monoclinic Ti4TaW3C4 in Cm, No. 8; PET-MAD-S 1.6 (machine-learned potential) (remark: without LO-TO splitting); highest-frequency Γ mode without LO–TO splitting 733 cm^-1
tetragonal ordered Si0.5Ge0.25Sn0.25 in P-4m2, No. 115, -3% uniaxial strain along [001], other dimensions held; MACE-MPA-0 (machine-learned potential) (remark: without LO-TO splitting); highest-frequency Γ mode without LO–TO splitting 332 cm^-1
V2CN in P4/mmm, -1.6% biaxial strain in the (110) plane; GFN1-xTB (tight binding) (remark: without LO-TO splitting); highest-frequency Γ mode without LO–TO splitting 539 cm^-1
cubic SrTiO3 in Pm-3m, +4.5% biaxial strain in the (001) plane; LDA (remark: without LO-TO splitting); highest-frequency Γ mode without LO–TO splitting 565 cm^-1 [experimental value: unstrained SrTiO3 (cubic perovskite, Pm-3m): highest zone-centre phonon = 546.1 cm⁻¹ (single crystal, 300 K, FTIR reflectivity)]